Computed values

| compound | symmetry | theory | formation energy from the elements [eV/atom] | lab value |
|---|---|---|---|---|
| RbAuCl$_3$ | No. 12 | optB86b-vdW | -1.19 | - |
| LaCd | No. 51 | r²SCAN | -0.37 | - |
| K$_2$MgCl$_4$ | No. 139 | optB86b-vdW | -2.15 | - |
| beta-vanadium(V) oxide | No. 11 | r2SCAN+rVV10 | -2.42 | V2O5 (Pmmn): formation enthalpy -1550 kJ/mol (298 K, Kubaschewski thermochemical tables) |